Simulation summary

formula & space group & case & theory & remark & result & expt. \\
\hline
CaAl2As2 & R-3m & - & hybrid DFT (HSE06) & - & calculated E$_g$ 0.79 eV & - \\
alpha-ThSi2-type lanthanum disilicide & I4$_1$/amd, no. 141 & - & DFT (PBEsol) & - & volumetric mass density 5.140 g/cm³; average nearest-neighbor distance 2.609 Å; a-axis lattice constant 4.266 Å; cell parameter along the c axis 13.85 Å; avg. NN distance at the La site (12 neighbors) 3.201 Å & density 5 g/cm³ (tetragonal, ThSi2 type), a = 4.31, c = 13.8 Å (β, α-ThSi2 type) \\
bcc tin & Im$\bar{3}$m, no. 229 & - & DFT (PBEsol) & - & V/N 25.9 A^3/atom & Sn (I41/amd): volume 27.05 Å³/atom (diffraction) \\
HfPt$_2$S$_2$Se$_4$ & Cm, no. 8 & - & r2SCAN+D3(BJ) & - & heat of formation -0.84 eV/atom & - \\
titanium niobium gallium carbide (TiNbGaC) & P$\bar{6}$m2, no. 187 & - & PET-OMat-S (machine-learned potential) & - & heat of formation -0.69 eV/atom & - \\
PbGeSeO$_6$ & P312, no. 149 & - & DFT (LDA) & - & heat of formation -1.48 eV/atom & - \\
tantalum vanadium lead silicide (Ta$_4$V$_6$PbSi) & P$\bar{3}$m1, no. 164 & - & PET-OMat-S (machine-learned potential) & - & heat of formation -0.08 eV/atom & - \\
iridium indium oxide (IrIn$_6$O$_{12}$) & R$\bar{3}$, no. 148 & - & DFT (PBEsol) & - & V/N 12.3 A^3/atom & - \\
Ga$_2$Al$_4$N$_3$P$_3$ & Cm, no. 8 & - & hybrid DFT (HSE06) & - & minimum first-shell distance around Al 1.879 Å; distance from aluminum to the furthest atom in its first coordination sphere 2.002 Å & - \\
TaWO4 & Pmn21 & - & SCAN & - & mean density of states in a window of roughly ±0.4 eV centred on E$_F$ 0.312 states/eV per atom & - \\
Ni4FeAl5 & P4/mmm & - & DFT (r2SCAN) & - & reflectivity at 589 nm 44.72 %; refractive index at a wavelength of 589 nm 2.076; imaginary part of the refractive index at 589 nm 2.358; refractive index at a wavelength of 193 nm 2.009; imaginary part of the refractive index at 193 nm 2.351 & - \\
AgAu$_4$SbSn$_2$ & Pmm2, no. 25 & - & DFT (PBEsol) & - & V/N 21.0 A^3/atom & - \\
intermetallic Co$_3$Pt$_2$Ni & P3m1, no. 156 & - & DFT (LDA) & - & magnetization M 1.07 μB per atom & - \\
rubidium iron fluoride (Rb$_2$FeF$_5$) & P4/mmm, no. 123 & +1.5% uniaxial strain along [001] & PBEsol+DMFT & - & maximum dynamically screened moment of a d shell in the paramagnetic state 4.797 Bohr magnetons; maximum short-time (τ = 0) d-shell moment 4.816 Bohr magnetons & - \\
Ir$_2$Pd$_2$CoNi$_3$Si$_4$ & Amm2, no. 38 & - & DFT (PBEsol) & - & heat of formation -0.62 eV/atom & - \\
cubic Br₆In₂W & No. 225 & - & DFT (PBEsol) & - & lowest optical phonon frequency at Γ (imaginary shown as negative) -32.25 cm⁻¹ & - \\
magnesium gallium telluride (MgGa$_2$Te$_4$) & Ama2, no. 40 & - & AM05 & doubtful: it includes the strain energy of another functional's geometry & heat of formation -0.41 eV/atom & - \\
Cu2CdSiSe2Te2 & Fmm2 & - & MACE-MPA-0 (machine-learned potential) & - & V/N 26.0 A^3/atom & - \\
lead vanadium oxide (PbVO$_3$) & P2$_1$/m, no. 11 & - & hybrid DFT (HSE06) & - & magnetization M 0.20 μB per atom & - \\
intermetallic Mn$_2$Fe$_3$Al$_4$ & P$\bar{3}$m1, no. 164 & at 12 GPa & mBEEF & doubtful: the cells may be in different spin or electronic states, so their differences needn't come from the stated change & mean density of states in a window of roughly ±0.2 eV centred on E$_F$ 0.590 states/eV per atom; spin polarisation in the vicinity of the Fermi level -32.59 %; highest spin moment of any atom 2.379 Bohr magnetons & - \\
phosphorus pentachloride & P4/nmm, no. 129 & - & v2-sregTM & - & hole effective mass m$_h$* harmonically averaged over directions 1.947 m_e & - \\
Li$_2$ZnBr$_2$I$_2$ & P1, no. 1 & - & DFT (PBEsol) & - & V/N 30.0 A^3/atom & - \\
Pd7Co & I4/mmm & - & DFT (PBEsol) & not the ground state & volumetric mass density 11.79 g/cm³; average nearest-neighbor distance 2.714 Å; a-axis lattice constant 5.434 Å; cell parameter along the c axis 7.668 Å; avg. NN distance at the Pd site (12 neighbors) 2.715 Å & - \\
C$_{16}$H$_{11}$ClO & P1, no. 1 & - & HSE06+D3(BJ) & - & calculated E$_g$ 3.05 eV & - \\